Computed values

| crystal | space group | system | lab value | theory | calculated band gap [eV] |
|---|---|---|---|---|---|
| Rb2Ce2HfS6 | #12 | - | - | HSE06 | 2.8 |
| AgZnGaSe3 | #8 | - | - | GW (G0W0 from r²SCAN) | 1.4 |
| zinc cobaltite (ZnCo2O4) | #227 | based on the r²SCAN + U crystal structure | ZnCo2O4 (Fd-3m): optical gap = 2.26 eV (film, optical transmission) | G0W0 from r²SCAN | 2.6 |
| pyrochlore Y2Ti2O7 | Fd-3m | on the r2SCAN structure | - | evGW0 | 5.0 |
| Ba4Ga2O | #11 | - | - | r²SCAN+rVV10 | 0.0 |
| Rb2Cu3Br8 | #2 | - | - | HSE06 | 2.0 |
| K2CaAtO6 | #225 | - | - | HSE06 | 0.1 |
| lanthanum copper oxysulfide (LaCuOS) | #129 | structure from r2SCAN relaxation | band gap = 3.1 eV (298 K) | G0W0 from HSE06 | 3.5 |
| KV2Br8 | C2/m | - | - | HSE06 | 0.5 |
| LaCuOTe | P4/nmm | on the r2SCAN structure | band gap = 2.4 eV (powder, optical measurement) | G0W0 from r²SCAN | 2.4 |
| Ag2CuBr6 | P21/c | - | - | HSE06 | 0.7 |
| YZnF6 | #225 | - | - | HSE06 | 0.4 |
| Ag2BeSnSe4 | #82 | - | - | GW (G0W0 from r²SCAN) | 1.7 |
| RbAg2SbS4 | #154 | geometry from r2SCAN plus rVV10 nonlocal correlation | - | evGW0 | 2.3 |
| CrTi2F9 | C2 | - | - | GW (G0W0 from r²SCAN) | 1.7 |
| CuP2 | P21/c | - | band gap = 1.55 eV (optical absorption edge at room temperature) | GW (G0W0 from r²SCAN) | 1.4 |
| K3CeF8 | #221 | - | - | HSE06 | 0.3 |
| silver aluminum telluride (AgAlTe2) | #31 | - | AgAlTe2 (I-42d): band gap = 2.27 eV | GW (G0W0 from r²SCAN) | 1.0 |
| Cs8Br4Cl3 | #12 | - | - | HSE06 | 0.6 |
| Cu2HgGeTe2Se2 | C2 | - | - | GW (G0W0 from HSE06) | 0.5 |
| trigonal Te | P3121 | - | band gap = 0.33 eV (hexagonal) | vdW-DF3-opt2 | 0.1 |
| WxCr1−xTe2 (x = 0.875) | #194 | random solid solution | - | HSE06 | 0.7 |
| gamma-CuI | F-43m | on the r2SCAN+rVV10 structure | band gap = 2.95 eV (sphalerite, 298 K, direct) | G0W0 from PBE | 2.8 |
| MgxSn1−xO (x = 0.938) | #225 | random solid solution | - | HSE06 | 2.6 |
| perovskite lanthanum indate | - | structure from r2SCAN relaxation | - | HLE17 | 3.7 |
| Mg3RuO6 | R-3 | - | - | HSE06 | 0.7 |
| Tl2Fe3S4 | #72 | - | - | HSE06 | 1.8 |
| GexV1−xS (x = 0.938) | #62 | random solid solution | - | HSE06 | 1.7 |
| CsUS2 | #194 | - | - | r²SCAN+rVV10 | 0.0 |
| CuAuSe4 | P21/m | - | optical gap = 0.52 eV (roughly, at room temperature, by diffuse reflectance) | GW (G0W0 from HSE06) | 0.6 |
| orthorhombic copper cadmium germanium sulfide | - | structure from r2SCAN relaxation | band gap = 2.05 eV (orthorhombic) | G0W0 from r²SCAN | 1.6 |
| kesterite-type CZTS | - | structure from r2SCAN relaxation | - | G0W0 from r²SCAN, plus r²SCAN's shift by spin-orbit coupling | 1.2 |